First-principles data

PET-OMat-S (machine-learned potential) predicts that CaCu2SiP [I4mm] (remark: without LO-TO splitting) has a top optical phonon of 419 cm⁻¹.
PBEsol predicts that Zr4InSnN2 [P-6m2] has a calculated band gap of 0.00 eV.
LAK gives Pt2CuAl [Pmmm] an energy of formation of -0.73 eV per atom.
HSE06 gives Y2Sc2GaN5 [Immm] (on the lattice of Y2Sc2InN5) a mean distance to the nearest neighbour of 2.290 Å and a mean distance from the Ga site to its 6 nearest neighbours of 2.322 Å.
Measurements on VRh (P4/mmm) find a volume of 13.58 Å³/atom (diffraction). LDA gives VRh [Cmmm] a volume of 12.9 Å³ per atom.
r²SCAN gives ScNi2P2 [P-3m1] a resistivity from phonons at 300 K (in the basal plane) of 28.36 μΩ cm, a resistivity from phonons at 300 K (along c) of 35.99 μΩ cm, an electron-phonon coupling constant λ of 0.601 and an electrons' mean free path at 300 K of 4.145 nm.
WC gives TiCo2In [Fm-3m] (on the lattice of HfCo2In) a density of states within about 0.2 eV of the Fermi level of 0.512 states/eV per atom, a mean Fermi velocity of 3.371 10⁵ m/s, a spin polarisation near the Fermi level of 42.32 % and a largest spin moment on one atom of 0.837 μB.
HSE06 predicts that thortveitite-type In2Si2O7 (+1% uniaxial strain along [001]) has a lowest optical phonon at the zone centre (negative if imaginary) of 110.4 cm⁻¹.